| Formula | Space group | System | Method | Result | measured |
|---|---|---|---|---|---|
| Rh12InSb10Se13 (10-11) surface | P3, no. 143 | - | RPBE | hydrogen adsorption energy calculated with the RPBE functional -0.12 eV | - |
| double perovskite NbAlCa2O6 | - | neutral missing oxygen atom (v_{O}) | hybrid DFT (HSE06) | total magnetic moment change ΔM upon vacancy formation 0.00 Bohr magnetons | - |
| w-boron nitride | P63mc, no. 186 | - | hybrid DFT (HSE06) | calculated E_g^dir 10.01 eV; density 3.53 g/cm3; ΔE vs. competing phases 59 meV/atom | density = 3.48 g/cm³ (wurtzite, 300 K); BN (hexagonal (layered), P63/mmc): smallest direct gap = 6.42 eV (film, 300 K, photocurrent excitation spectroscopy) |
| YSb5O14 | P21, no. 4 | - | DFT (r2SCAN) | modulus of rigidity (G) 85 GPa; E 214 GPa | - |
| SnCaTeO6 | P312, no. 149 | pH: 7 | a Pourbaix diagram (r²SCAN+rVV10, with tabulated energies of ions and oxides) | Gibbs free energy relative to the stable Pourbaix phases at 1.23 V and pH 7 0.01 eV/atom; fraction of non-O, non-H atoms dissolved or released as gas at pH 7 and 1.23 V 67 %; Pilling–Bedworth ratio for the O-containing solids formed at pH 7 and 1.23 V 0.3 | - |
| Ru5Sr6O18 (0001) surface | P3, no. 143 | - | DFT (r2SCAN) | surface formation energy 0.57 J m⁻² | - |
| ThNa2P2 (0001) surface | P-3m1, no. 164 | - | DFT (r2SCAN) | ionisation energy 2.53 eV | - |
| RbMgAs | P4/nmm | - | an optimally tuned hybrid (PBE-based, with a spin-orbit correction) | calculated optimally tuned hybrid-functional separation between the lowest direct gap and the fundamental gap 0.07 eV | - |
| ZrHf2Ca2C3O2 (001) surface | I4/mmm, no. 139 | slab: large | RPBE | adsorption energy of CO calculated with the RPBE functional -0.18 eV | - |
| cesium hydrogen sulfide (CsSH) | Pnna, no. 52 | - | hybrid DFT (HSE06) | calculated E_g^dir 4.58 eV; calculated band gap with SOC 4.58 eV; density 3.40 g/cm3; ΔE vs. competing phases 9 meV/atom | - |
| Mo8ScPr4Li3O32 | C2, no. 5 | - | r²SCANh | density 5.18 g/cm3; ΔE vs. competing phases 52 meV/atom | - |
| Th2C | P-3m1, no. 164 | - | DFT (r2SCAN) | ΔH_f -0.27 eV/atom | - |
| CuTa2N | P63/mmc, no. 194 | - | DFT (r2SCAN) | density 13.58 g/cm3; ΔE vs. competing phases 315 meV/atom; E_coh 6.61 eV/atom; N(E_F) 0.39 per eV per atom | - |
| Be4MgSe5 (210) surface | I-4, no. 82 | - | r²SCAN+rVV10 | ionisation energy 6.26 eV | - |
| AlSiTe | R-3m | - | an optimally tuned hybrid (PBE-based, with a spin-orbit correction) | calculated optimally tuned hybrid-functional separation between the lowest direct gap and the fundamental gap 0.39 eV | - |
| GeNbSe | C2/m, no. 12 | - | r²SCAN+rVV10 | atomic volume 18.5 Å3/atom | - |
| Al4ZnBaSi2 | R-3m, no. 166 | - | DFT (r2SCAN) | ΔH_f -0.20 eV/atom | - |
| Pt7Ta | P-6m2, no. 187 | - | DFT (r2SCAN) | modulus of rigidity (G) 69 GPa; E 192 GPa | - |
| cupric molybdate (CuMoO4) | C2/c, no. 15 | - | r²SCAN+U | density 3.44 g/cm3; ΔE vs. competing phases 55 meV/atom | - |
| TiTaC | P-1 | - | DFT (PBEsol) | total magnetic moment per atom 0.00 μB per atom | - |
| Al2Ga4O9 | C2/m, no. 12 | - | mBJ | calculated TB-mBJ direct–fundamental bandgap difference ΔE_g 0.15 eV | - |
| RuHg7Ag14Si6O28 | C2, no. 5 | - | DFT (r2SCAN) | atomic volume 14.6 Å3/atom | - |
| ZrSrN2 | R-3m, no. 166 | - | DD-r²SCANH with spin-orbit coupling | calculated energy gap 1.23 eV | - |
| half-Heusler ScPdSb | F-43m | - | DFT (r2SCAN) | total magnetic moment per atom 0.00 μB per atom | - |